- cubic perovskite rubidium zinc fluoride: PBEsol mean atomic volume 13.8 Å³/atom [experiment: RbZnF3 (P63/mmc): volume = 14.50 Å³/atom (diffraction)]
- LaRu2As2 (space group I4/mmm): r2SCAN (remark: without LO-TO splitting) highest-frequency Γ mode without LO–TO splitting 277 cm-1
- Al₄GeSiS₁₀ (space group Pmn2₁, #31), +1.6% isotropic strain within the (001) plane: LDA (remark: doubtful) hole conductivity effective mass (directional harmonic mean) 2.039 m₀
- CrMoN₂ (space group P3̄m1, #164): PBEsol average DOS within approximately ±0.2 eV of the Fermi level 0.654 states/eV per atom, mean Fermi speed 4.518 10⁵ m/s